Calculated properties

Crystal & Symmetry & System & Method & Remark & Calculated min. direct gap [eV] & lab value \\
\hline
orthorhombic disilver selenide & Cmcm, orthorhombic & - & PBEsol & - & 0.437 & Ag2Se (β, orthorhombic, P212121): band gap = 0.15 eV (bulk) \\
rhombohedral ScSbSe₂Te & R3m, rhombohedral & - & PBE+D3(BJ) & - & 0.627 & - \\
monoclinic elemental silicon & C2/m, monoclinic & (001) slab, slab thickness 4.7 Å, H-passivated & HSE06@PBE & - & 2.824 & bulk Si (Fd-3m): smallest direct gap = 3.4 eV (300 K) \\
LaYO3 & - & (010) film, about 8 Å thick (on the ordered crystal's own axes) & HSE06@PBE & - & 4.547 & - \\
anticotunnite dicesium selenide & - & (001) slab, 16.0 Å thick film & PBEsol & - & 1.754 & - \\
Ga3AlAs4 & Cm & - & LDA & - & 0.647 & Ga0.75Al0.25As (alloy, F-43m): band gap = 1.81 eV (film, 300 K, direct, reflectivity) \\
baddeleyite-type TaNO & - & (010) slab, 7.6 Å thick film & HSE06@PBE & - & 1.802 & bulk TaNO (P21/c): smallest direct gap = 2.67 eV (powder, optical) \\
zinc monoselenide & - & (101̄0)-oriented film, thickness: approx. 10 Å & HSE06 & - & 2.846 & - \\
monoclinic cadmium metastannate & C2/m, monoclinic & (001) slab, 21.6 Å thick film & PBE & - & 0.875 & bulk CdSnO3 (Pnma): optical gap = 3.0 eV (at an unstated temperature) \\
monoclinic Ga₄TeSe₃ & Cm, monoclinic & two-dimensional crystal, 2 ML & PBE0@PBE & - & 2.693 & - \\
chalcopyrite copper indium ditelluride & - & - & PBEsol & doubtful: the gap is so narrow that the bands may be crossed or inverted & 0.073 & band gap = 0.96 eV \\
trigonal Ga₂AlAs₃ & P3m1, trigonal & (112̄0) slab, 6.0 Å thick film & HSE06 & - & 1.181 & - \\
wurtzite aluminium arsenide & - & (112̄0) slab, 8.0 Å thick film & WC & - & 1.673 & bulk AlAs (F-43m): smallest direct gap = 3.1 eV \\
2H-carborundum & - & (101̄0) slab, slab thickness 10.7 Å, H-passivated & HSE06@PBE & - & 4.022 & bulk SiC (3C, F-43m): smallest direct gap = 6.0 eV (298 K) \\
rhombohedral Pb₂SSe & R3m, rhombohedral & (112̄0) slab, 8.4 Å thick film & HSE06@PBE & - & 1.690 & bulk PbS0.5Se0.5 (alloy, Fm-3m): band gap = 0.33 eV (300 K) \\
HfSSe & P3m1 & sheet, 2 layers & HSE06 & - & 2.358 & - \\